Formula & Space group & Method & Volume [A^3/atom] & observed \\
\hline
hexagonal LuTlPo2 & P6_3/mmc, no. 194 & r²SCAN+rVV10 & 35 & - \\
orthorhombic tantalum oxytrifluoride & Immm, no. 71 & r²SCAN+rVV10 & 13 & - \\
monoclinic Zn3(SO4)S2 & P2_1, no. 4 & PBE & 16 & - \\
monoclinic LiBe2(BO3)F2 & P2_1, no. 4 & r²SCAN & 10 & - \\
orthorhombic Co3SeS5 & Pmn2_1, no. 31 & r²SCAN & 15 & - \\
cubic Rb2LiMoF6 & Fm-3m, no. 225 & r²SCAN+U & 15 & - \\
orthorhombic Li4RaBaTe4 & Cmmm, no. 65 & HSEsol & 28 & - \\
AlCrCl6 & R3 & r²SCAN+U+rVV10 & 22 & - \\
hexagonal BaCuBi & P6_3/mmc, no. 194 & HSE06 & 31 & volume = 30.43 Å³/atom (diffraction) \\
cubic potassium trifluoroargentate(II) & Pm-3m, no. 221 & r²SCAN & 16 & KAgF3 (Cmmm): volume = 16.10 Å³/atom (diffraction) \\
K2NiF4-type Ba2ZrO4 & - & r²SCANh & 17 & volume = 17.16 Å³/atom (diffraction) \\
tetragonal Pt2CuIn & P4/mmm, no. 123 & r²SCAN & 15 & - \\